DFT results

r2SCAN+U run on MgNiSi2O6 [C2/c] finished: site magnetic moment (max.) = 1.72 μ_B, saturation magnetization = 0.00 T, energy of the lowest non-ferromagnetic order relative to the ferromagnetic state = -2 meV per magnetic atom
r²SCAN run on Ca8PdAu4 [R-3m] (remark: the magnetic order is undecided) finished: site magnetic moment (max.) = 0.02 μ_B, saturation magnetization = 0.02 T
r2SCAN+U run on MgMnTi2O6 [R3] finished: site magnetic moment (max.) = 4.14 μ_B, saturation magnetization = 0.00 T, energy of the lowest non-ferromagnetic order relative to the ferromagnetic state = -3 meV per magnetic atom
r²SCAN run on La4Ge2Bi [I-42d] (remark: the magnetic order is undecided) finished: site magnetic moment (max.) = 0.07 μ_B, saturation magnetization = 0.04 T, magnitude of the spin polarization at the Fermi level = 33 %, energy of the lowest non-ferromagnetic order relative to the ferromagnetic state = 2 meV per magnetic atom
r²SCAN run on TbTi2Ga4 [I4/mmm] (remark: 4f moments left out) finished: site magnetic moment (max.) = 0.77 μ_B, saturation magnetization = 0.00 T, magnitude of the spin polarization at the Fermi level = 0.00 %, energy of the lowest non-ferromagnetic order relative to the ferromagnetic state = -13 meV per magnetic atom
r²SCAN run on Fe2Co3Ge [P-3m1] finished: site magnetic moment (max.) = 3.14 μ_B, saturation magnetization = 1.84 T, magnitude of the spin polarization at the Fermi level = 71 %, energy of the lowest non-ferromagnetic order relative to the ferromagnetic state = 99 meV per magnetic atom
r²SCAN run on Zr2NiAl3 [R-3m] finished: site magnetic moment (max.) = 0.43 μ_B, saturation magnetization = 0.00 T, magnitude of the spin polarization at the Fermi level = 0.00 %, energy of the lowest non-ferromagnetic order relative to the ferromagnetic state = -10 meV per magnetic atom
r²SCAN run on Co3B2 [P4/mbm] finished: site magnetic moment (max.) = 1.60 μ_B, saturation magnetization = 1.13 T, magnitude of the spin polarization at the Fermi level = 51 %, energy of the lowest non-ferromagnetic order relative to the ferromagnetic state = 31 meV per magnetic atom
r2SCAN+rVV10 run on Mg4MnTe5 [I-4] finished: site magnetic moment (max.) = 4.41 μ_B, saturation magnetization = 0.00 T, energy of the lowest non-ferromagnetic order relative to the ferromagnetic state = -1 meV per magnetic atom
r²SCAN run on Ni2MnIn [Fm-3m] finished: site magnetic moment (max.) = 3.85 μ_B, saturation magnetization = 1.03 T, magnitude of the spin polarization at the Fermi level = 58 %, energy of the lowest non-ferromagnetic order relative to the ferromagnetic state = 31 meV per magnetic atom; vs lab value: ordered moment = 3.7 μB (for Mn, 15 K, XMCD), saturation moment per atom = 1.1 μB
r²SCAN run on Sc10Ga3Sb3 [P-62m] (remark: the magnetic order is undecided) finished: site magnetic moment (max.) = 0.09 μ_B, saturation magnetization = 0.03 T, magnitude of the spin polarization at the Fermi level = 9 %, energy of the lowest non-ferromagnetic order relative to the ferromagnetic state = 1 meV per magnetic atom
r²SCAN run on Co3Ni [P6_3/mmc] finished: site magnetic moment (max.) = 1.94 μ_B, saturation magnetization = 1.67 T, magnitude of the spin polarization at the Fermi level = 48 %, energy of the lowest non-ferromagnetic order relative to the ferromagnetic state = 122 meV per magnetic atom
r²SCAN run on HoCo2Ge2 [I4/mmm] (remark: 4f moments left out) finished: site magnetic moment (max.) = 0.87 μ_B, saturation magnetization = 0.00 T, magnitude of the spin polarization at the Fermi level = 0.00 %, energy of the lowest non-ferromagnetic order relative to the ferromagnetic state = -24 meV per magnetic atom; vs lab value: saturation moment per atom = 1.78 μB (in a saturating field, along c, 1.85 K, SQUID magnetization isotherm up to 70 kOe)
r2SCAN+U run on Cu2CoO4 [Fd-3m] finished: site magnetic moment (max.) = 2.29 μ_B, saturation magnetization = 0.16 T, magnitude of the spin polarization at the Fermi level = 13 %, energy of the lowest non-ferromagnetic order relative to the ferromagnetic state = -108 meV per magnetic atom
r2SCAN+U run on Li5Fe5Cr2O12 [C2] finished: site magnetic moment (max.) = 3.96 μ_B, saturation magnetization = 0.00 T, energy of the lowest non-ferromagnetic order relative to the ferromagnetic state = -53 meV per magnetic atom
r2SCAN+U run on BiScCr2O8 [F222] finished: site magnetic moment (max.) = 0.84 μ_B, saturation magnetization = 0.15 T, energy of the lowest non-ferromagnetic order relative to the ferromagnetic state = 7 meV per magnetic atom
r²SCAN run on Mg2CoTa2O8 [C2/c] (remark: the magnetic order is undecided) finished: site magnetic moment (max.) = 2.57 μ_B, saturation magnetization = 0.24 T, energy of the lowest non-ferromagnetic order relative to the ferromagnetic state = 0.0 meV per magnetic atom
r²SCAN run on ScCrOS2 [Pnma] finished: site magnetic moment (max.) = 2.44 μ_B, saturation magnetization = 0.00 T, energy of the lowest non-ferromagnetic order relative to the ferromagnetic state = -2 meV per magnetic atom
r²SCAN run on Rh2Pd3 [R-3m] (remark: the magnetic order is undecided) finished: site magnetic moment (max.) = 0.15 μ_B, saturation magnetization = 0.10 T, magnitude of the spin polarization at the Fermi level = 6 %, energy of the lowest non-ferromagnetic order relative to the ferromagnetic state = 0.0 meV per magnetic atom
r2SCAN+U run on CoSb2O6 [P-31m] finished: site magnetic moment (max.) = 2.69 μ_B, saturation magnetization = 0.00 T, energy of the lowest non-ferromagnetic order relative to the ferromagnetic state = -5 meV per magnetic atom; vs lab value: CoSb2O6 (P42/mnm): ordered moment = 3.3 μB (powder, for Co, neutron diffraction)
r²SCAN run on Tc2MnGe [Fm-3m] finished: site magnetic moment (max.) = 2.72 μ_B, saturation magnetization = 0.00 T, magnitude of the spin polarization at the Fermi level = 0.00 %, energy of the lowest non-ferromagnetic order relative to the ferromagnetic state = -34 meV per magnetic atom
r2SCAN+U run on Cu3MgFe2O8 [R-3m] finished: site magnetic moment (max.) = 3.71 μ_B, saturation magnetization = 0.41 T, magnitude of the spin polarization at the Fermi level = 100 %, energy of the lowest non-ferromagnetic order relative to the ferromagnetic state = -180 meV per magnetic atom
r2SCAN+rVV10 run on La4SiO2 [R-3m] (remark: the magnetic order is undecided) finished: site magnetic moment (max.) = 0.09 μ_B, saturation magnetization = 0.07 T, magnitude of the spin polarization at the Fermi level = 3 %
r²SCAN run on Ta2Ni3Si Laves phase finished: site magnetic moment (max.) = 0.57 μ_B, saturation magnetization = 0.44 T, magnitude of the spin polarization at the Fermi level = 5 %, energy of the lowest non-ferromagnetic order relative to the ferromagnetic state = 17 meV per magnetic atom
r2SCAN+U run on ZnMnTeO6 [P4_2nm] finished: site magnetic moment (max.) = 2.68 μ_B, saturation magnetization = 0.37 T, energy of the lowest non-ferromagnetic order relative to the ferromagnetic state = 8 meV per magnetic atom
r²SCAN run on Y5Sc4Ga4 [I4/m] (remark: the magnetic order is undecided) finished: site magnetic moment (max.) = 0.07 μ_B, saturation magnetization = 0.01 T, magnitude of the spin polarization at the Fermi level = 38 %, energy of the lowest non-ferromagnetic order relative to the ferromagnetic state = 1 meV per magnetic atom
r²SCAN run on Sr5Ga3 [I4/mcm] finished: site magnetic moment (max.) = 0.21 μ_B, saturation magnetization = 0.02 T, magnitude of the spin polarization at the Fermi level = 46 %, energy of the lowest non-ferromagnetic order relative to the ferromagnetic state = 13 meV per magnetic atom
r²SCAN run on MnNi5 [Cmmm] finished: site magnetic moment (max.) = 3.53 μ_B, saturation magnetization = 1.24 T, magnitude of the spin polarization at the Fermi level = 50 %, energy of the lowest non-ferromagnetic order relative to the ferromagnetic state = 54 meV per magnetic atom
r²SCAN run on ZrFeIr [Imma] finished: site magnetic moment (max.) = 2.79 μ_B, saturation magnetization = 0.00 T, magnitude of the spin polarization at the Fermi level = 0.00 %, energy of the lowest non-ferromagnetic order relative to the ferromagnetic state = -10 meV per magnetic atom
r²SCAN run on Gd3Y13O24 [P1] (remark: the magnetic order is undecided) finished: site magnetic moment (max.) = 6.85 μ_B, saturation magnetization = 0.14 T, energy of the lowest non-ferromagnetic order relative to the ferromagnetic state = -2 meV per magnetic atom
r²SCAN run on Sc3Zr2In3 [Immm] (remark: the magnetic order is undecided) finished: site magnetic moment (max.) = 0.36 μ_B, saturation magnetization = 0.00 T, magnitude of the spin polarization at the Fermi level = 0.00 %, energy of the lowest non-ferromagnetic order relative to the ferromagnetic state = -4 meV per magnetic atom
r2SCAN+rVV10 run on La5In2 [Ibam] (remark: the magnetic order is undecided) finished: site magnetic moment (max.) = 0.13 μ_B, saturation magnetization = 0.01 T, magnitude of the spin polarization at the Fermi level = 4 %, energy of the lowest non-ferromagnetic order relative to the ferromagnetic state = 2 meV per magnetic atom